First-principles data

Q: What does PET-OMAD-S (machine-learned potential) give for BaPtSi₃ [I4mm]?
A: The lowest zone-center optical phonon frequency (negative if imaginary) is 111.9 1/cm.

Q: What does HSE06 hybrid DFT give for BaRh₃Zn₂ [P6/mmm]?
A: The E_f is -0.40 eV/atom.

Q: What does SCAN give for Cr2TaWN4 [P3m1] (remark: doubtful: the average over energy may be far from the value at the Fermi level itself, and can even change the other way)?
A: The mean density of states in a window of roughly ±0.2 eV centred on E_F is 0.384 states/eV per atom.

Measurements on AlPO4 (berlinite, P3121) find a shear modulus of 33 GPa (single crystal, 298 K, isotropic average). Measurements on AlPO4 (α-quartz type, P3121) find a Poisson's ratio of 0.09 (298 K, Hill average from single-crystal constants, ultrasonic pulse), a longitudinal speed of sound of 5.29 km/s (298 K, Hill average from single-crystal constants, ultrasonic pulse) and a transverse speed of sound of 3.55 km/s (298 K, Hill average from single-crystal constants, ultrasonic pulse).
Q: What does r2SCAN meta-GGA give for aluminium orthophosphate (AlPO₄) [Cmcm]?
A: The polycrystalline shear modulus in the Voigt-Reuss-Hill approximation is 105.7 GPa, the Hill Young's modulus E_H is 252.4 GPa, the Poisson's ratio ν_H in the Hill approximation is 0.194, the isotropic aggregate V_P is 8.906 km s⁻¹ and the speed of sound (shear waves, polycrystal) is 5.486 km s⁻¹.

Q: What does r2SCAN meta-GGA give for CsMgF3 [Pm-3m] (started as I4/mcm)?
A: The atomic volume is 14.8 A^3/atom.

Task: estimate the HISS result for Hf₃Te [I4̄].
Answer: computed E_gap 0.00 eV

Q: What does WC give for UWN₄ [P4/mmm] (+0.5% biaxial strain in the (001) plane)?
A: The mean density of states in a window of roughly ±0.2 eV centred on E_F is 0.390 states/eV per atom.

Q: What does PET-OMAD-S (machine-learned potential) give for Nb₈Pb [I4/mmm]?
A: The E_f is 0.08 eV/atom.

Task: estimate the PET-OMat-S (machine-learned potential) result for HfIr₅Al₄ [P4/mmm] (remark: without LO-TO splitting).
Answer: highest optical phonon frequency at Γ 424 1/cm

Q: What does mBEEF give for W₃Cr₂ [P4/mmm]?
A: The E_f is 0.12 eV/atom.

Task: estimate the BEEF-vdW result for Sr2CdSeO6 [Fm-3m].
Answer: atomic volume 13.5 A^3/atom

Task: estimate the PET-OMat-S+D3(BJ) (machine-learned potential) result for RbVN2 [Fd-3m].
Answer: lowest zone-center optical phonon frequency (negative if imaginary) -102.9 1/cm

Task: estimate the GGA-PBEsol result for In2SnGeO7 [Cm].
Answer: atomic volume 13.8 A^3/atom

Q: What does optB88-vdW give for NbIrSi [Pnma]?
A: The computed E_gap is 0.00 eV.

Task: estimate the LDA (VWN) result for LiNbO2 [P63/mmc] (-1.5% uniaxial strain along [1-100]).
Answer: computed E_gap 1.56 eV

Q: What does rMS-RPBEl give for La₂Pt₈P [Amm2] (+2.4% uniaxial strain along [100])?
A: The computed E_gap is 0.00 eV.

Q: What does GGA-PBEsol give for Ni2Si [Pnma]?
A: The mean density of states in a window of roughly ±0.4 eV centred on E_F is 0.416 states/eV per atom.

Q: What does r2SCAN meta-GGA give for ordered Zr₀.₇₅Ti₀.₂₅Se₂ [Cmmm]?
A: The E_f is -1.36 eV/atom.

As measured, SiO2 (P42/mnm) at ambient pressure has an optical gap of 8.75 eV (single crystal, 290 K, optical absorption threshold).
Q: What does mBJ give for SiO2 [Ama2] (at 4 GPa)?
A: The computed direct band gap is 9.214 eV.

Task: estimate the LAK result for NbPd₇ [Fm3̄m] (at 3 GPa).
Answer: mean density of states in a window of roughly ±0.2 eV centred on E_F 0.732 states/eV per atom

Q: What does MS-B86bl give for BaPd₂Sb₂ [I4/mmm] (+1.2% uniaxial strain along [100])?
A: The mean density of states in a window of roughly ±0.2 eV centred on E_F is 0.410 states/eV per atom, the E(ε) − E(0) is 1.081 meV per atom and the axial stress under uniaxial loading (tensile positive) is 1.191 GPa.

Task: estimate the MACE-MPA-0 (machine-learned potential) result for Ba₂PtCuSb₂ [P6̄m2] (-1.5% biaxial strain in the (0001) plane).
Answer: E(ε) − E(0) 6.028 meV per atom and mean biaxial stress (tension positive) -2.219 GPa

Q: What does HSE06 hybrid DFT give for MgSnCl₆ [R3̄]?
A: The atomic volume is 24.1 A^3/atom.

Q: What does MACE-MPA-0 (machine-learned potential) give for Zr₃Co₃Zn₂Hg [Amm2] (Amm2 order with 50% unlike pairs)?
A: The atomic volume is 16.3 A^3/atom.